Computed values

HSE predicts that Ag₂Pt₅ (I4/mmm, No. 139) has a computed band gap of 0.00 eV.
HSE gives MgHgTeSe (Cm, No. 8) a computed band gap of 1.30 eV.
DSH predicts that Li₅PS (P4/mmm, No. 123) (uniaxial [001] strain of -0.8%) has a computed band gap of 2.64 eV.
WC predicts that TaNiGa (P6̄m2, No. 187) has a computed band gap of 0.00 eV.
HSE gives Ag₅Sn (P6̄2m, No. 189) ((0001)-plane biaxial strain: +2%) a computed band gap of 0.00 eV.
vdW-DF3-opt2 predicts that Ti₂TaVGe₂ (P4̄m2, No. 115) (with the lattice vectors of Ti₂ZrVGe₂) has a computed band gap of 0.00 eV.
DSH gives TeCl3 (Cm) (at 6 GPa) a computed band gap of 4.24 eV.
r²SCAN gives NaInSe₂ (P6̄m2, No. 187) a computed band gap of 0.00 eV.
HSE predicts that ZrPd₂O₆ (P3̄1m, No. 162) (uniaxial [11̄00] strain of -0.5%) (remark: doubtful: the k-points may have missed a band edge, or a crossing of bands) has a computed band gap of 2.75 eV.
HSE gives Mg₄Te₃Se (Pm3̄m, No. 221) a computed band gap of 1.07 eV.
GW (G0W0@HSE06) predicts that Ba₃Sc₂Cu₂O₅S₂ (I4/mmm, No. 139) (uniaxial [001] strain of -2.25%) has a computed band gap of 3.27 eV. Experimentally, unstrained Ba3Sc2Cu2O5S2 (I4/mmm) has a band gap of 3.24 eV (powder, diffuse reflectance).
GGA-PBEsol predicts that Föppl-structure lithium peroxide ((112̄0) plane strained biaxially by +2%, remaining dimensions unchanged) has a computed band gap of 2.10 eV. When unstrained LiO (P63/mmc) is measured, the optical gap is 3.0 eV (powder, 295 K, UV/Vis diffuse reflectance).